DFT results

formula, symmetry, case, functional, result, experimental value
Al16Fe3Y4, P4/mmm, -, DFT (r2SCAN), bulk modulus 88 GPa, -
α-WB, I41/amd, (105) surface, DFT (r2SCAN), γ_surf 2.89 J/m2, -
Mg4Ag3Tl, P4/mmm, -, DFT (r2SCAN), net magnetic moment μ 0.00 μB per atom, -
Ni2CaGe3, I4/mmm, -, DFT (r2SCAN), calculated band gap 0.00 eV, -
Hf3CSb, Cmcm, -, DFT (r2SCAN), net magnetic moment μ 0.00 μB per atom, -
IrLa2Ge2, C2/m, -, DFT (r2SCAN), calculated band gap 0.00 eV, -
Mn2CoO4, I4_1/amd, element: Mn, PBEsol+U+V (U and V by linear response), maximum atomic moment m_max within PBEsol+U+V 3.38 μ_B, -
Pt3Sc2Si5, Ibam, -, DFT (r2SCAN), modulus of rigidity (G) 50 GPa; Young modulus 137 GPa, -
Sr7W16SbO48, P1, -, r2SCAN+U, density 7.14 g/cm3; E_hull (compound itself excluded from the hull) 100 meV/atom, -
SnRu2U2, P4/mbm, -, DFT (r2SCAN), ΔH_f -0.37 eV per atom, -
orthorhombic NbBiO4, -, -, hybrid DFT (HSE06), n-type Fermi surface complexity factor N_v*K* from HSE06 1.6; HSE06 electron effective mass along the lightest direction 0.99 m_0; HSE06 electron effective mass along the heaviest direction 3.11 m_0; minimum vertical separation between the two lowest conduction bands near the CBM (HSE06) 0.07 eV; assured n-type complexity factor calculated with the HSE06 hybrid functional 1.3; assured electron density-of-states effective mass (HSE06) 2.04 m_0, -
ThSr2O4, Pbam, -, DFT (PBEsol), modulus of rigidity (G) 49 GPa; Young modulus 126 GPa, -
VCsOF4, Pnma, -, G0W0 from r2SCAN (with r2SCAN's spin-orbit coupling added), calculated direct QP gap (G₀W₀+SOC) 7.13 eV; calculated G0W0+SOC direct–fundamental gap difference 0.00 eV, -
V7IrCa12O32, P1, -, hybrid DFT (HSE06), calculated band gap 2.78 eV, -
Mo2SeS3, P-6m2, -, r2SCAN+rVV10, net magnetic moment μ 0.00 μB per atom, -
perovskite TiCaO3, Pnma, -, r2SCAN+rVV10, bulk modulus 195 GPa, bulk modulus = 170 GPa (in situ X-ray diffraction equation of state)